DFT results

cuprite (Cu2O), -1.5% isotropic strain within the (111) plane by SCAN+rVV10 -> volume 12.7 Å³ per atom [measured: unstrained Cu2O (Pn-3m): volume 12.96 Å³/atom (diffraction)]